First-principles data

We ran PET-OMat-S (machine-learned potential) on CuAl2-type iron digermanide (-0.75% strain applied along the [001] axis) and found that its cell volume per atom is 14.5 Å^3/atom.
When tetragonal sodium manganese chloride Na3MnCl5 (No. 140) is calculated with DFT-HSE06, the cell volume per atom is 24.9 Å^3/atom.
When triclinic HgGa2S2Se2 (No. 1) is calculated with DFT-PBEsol, the harmonic average of the effective mass of holes over crystal directions is 0.302 m_e, the VRH shear modulus G is 21.41 GPa, the E_VRH is 54.20 GPa, the Poisson's ratio (Voigt–Reuss–Hill average) is 0.266 and the polycrystalline longitudinal sound velocity is 3.462 km s⁻¹.
When trigonal Eu2H3Cl (No. 164) ((0001) plane strained biaxially by +2.4%, remaining dimensions unchanged) is calculated with PBEsol+SOC, the largest on-site spin moment is 6.591 Bohr magnetons and the magnitude of the largest atomic orbital magnetic moment is 0.109 Bohr magnetons.
We ran DFT-PBEsol on tetragonal InTaNi2 intermetallic (No. 123) and found that its elastic stiffness c13 is 118.3 GPa, its elastic stiffness c33 is 229.2 GPa, its elastic stiffness c44 is 47.34 GPa, its Poisson's ratio (Voigt–Reuss–Hill average) is 0.356, its polycrystalline longitudinal sound velocity is 4.403 km s⁻¹ and its polycrystalline transverse sound velocity is 2.084 km s⁻¹.
We ran DFT-r2SCAN on rutile VO2 (P42/mnm) and found that its cell volume per atom is 9.7 Å^3/atom. In experiments on VO2 (P42/mnm), the volume is 9.77 Å³/atom (diffraction).
When orthorhombic Ga2STe2 (No. 44) ((100) plane strained biaxially by -0.75%) is calculated with optB88-vdW, the harmonic average of the effective mass of holes over crystal directions is 0.353 m_e.
When Fe2AgS4 (Fd-3m) is calculated with HSE12s (remark: not the ground state), the magnetic moment per atom is 0.71 μ_B/atom.
When monoclinic tin lead mercury selenide Sn4PbHgSe6 (No. 12) is calculated with MACE-MPA-0 (machine-learned potential), the enthalpy of formation is -0.40 eV per atom.
When hexagonal YRu2Cd3 intermetallic (No. 191) (under 5 GPa pressure) is calculated with r2SCAN+D3(BJ), the cell volume per atom is 18.8 Å^3/atom.
When orthorhombic hafnium zirconium niobium nitride HfZr3NbN5 (No. 44) (strained +6.75% in shear between [001] and [010]) is calculated with MS2, the DOS near E_F (about ±0.2 eV) is 0.364 states/eV per atom.
We ran DFT-HSE06 on monoclinic MgZrSi2O7 (No. 5) and found that its theoretical VBM–CBM gap is 6.39 eV.
We ran SevenNet-l3i5 (machine-learned potential) on 1T''-niobium(IV) telluride (+2.25% strain applied along the [010] axis) and found that its cell volume per atom is 28.8 Å^3/atom. Experiment gives unstrained NbTe2 (C2/m) a volume of 26.20 Å³/atom (diffraction).
We ran DFT-PBEsol on tetragonal potassium indium bromide K3In2Br5 (No. 139) ((100) plane strained biaxially by -1.2%) and found that its cell volume per atom is 34.3 Å^3/atom.
We ran SCAN on TiPd austenite (under 2.5 GPa pressure) and found that its cell volume per atom is 15.3 Å^3/atom. Experimentally, TiPd (Pm-3m) at ambient pressure has a volume of 16.08 Å³/atom (diffraction).
We ran DFT-r2SCAN on TiSb3P (Pm) and found that its length of lattice vector a is 6.156 Å, its cell parameter along the b axis is 3.268 Å, its length of lattice vector c is 6.511 Å, its density is 6.124 g/cm^3, its mean nearest-neighbor separation is 2.655 Å and its angle β between the conventional lattice vectors a and c is 113.2 °.
We ran DFT-r2SCAN on ZnInAlTe4 (I-4) and found that its theoretical VBM–CBM gap is 1.53 eV.
When orthorhombic MgGa2GeN4 (No. 25) is calculated with DFT-PBEsol (remark: doubtful: it relaxed to a cell whose proportions differ from the given one's by over 8%), the cell volume per atom is 11.6 Å^3/atom.
When tetragonal CuGa2SbSe2 (No. 119) is calculated with DFT-HSE06, the theoretical VBM–CBM gap is 0.30 eV.
We ran DFT-r2SCAN on rhombohedral Ir4As4TeS3 (No. 146) and found that its strong-absorption onset (α = 10 μm⁻¹) is 2.198 eV, its optical reflectivity at a wavelength of 589 nm is 43.51 %, its RI at 589 nm is 4.852, its extinction coefficient at 589 nm is 0.335, its RI at 193 nm is 1.887 and its extinction coefficient at 193 nm is 2.368.
We ran r2SCAN0 on CuAu-ordered copper indium disulfide (No. 115) (under uniaxial strain of +1% in the [110] direction, other dimensions fixed) and found that its optical reflectivity at a wavelength of 589 nm is 23.87 %, its RI at 589 nm is 2.909, its extinction coefficient at 589 nm is 0.069, its RI at 193 nm is 2.961 and its extinction coefficient at 193 nm is 1.345. Experimentally, unstrained CuInS2 (chalcopyrite, I-42d) has a refractive index of 2.6.
We ran MVS on monoclinic C18H10F2N2 (No. 14) (remark: doubtful) and found that its harmonic average of the effective mass of holes over crystal directions is 7.101 m_e.
When tetragonal In2GaSbAs4 (No. 121) is calculated with MACE-MPA-0 (machine-learned potential), the elastic stiffness c44 is 10.41 GPa, the Poisson's ratio (Voigt–Reuss–Hill average) is 0.422, the polycrystalline longitudinal sound velocity is 3.331 km s⁻¹, the polycrystalline transverse sound velocity is 1.222 km s⁻¹ and the Debye temperature derived from elastic moduli is 133.7 K.
We ran DFT-PBEsol on tetragonal cesium rubidium rhenium oxide CsRb2ReO4 (No. 121) and found that its cell volume per atom is 21.4 Å^3/atom.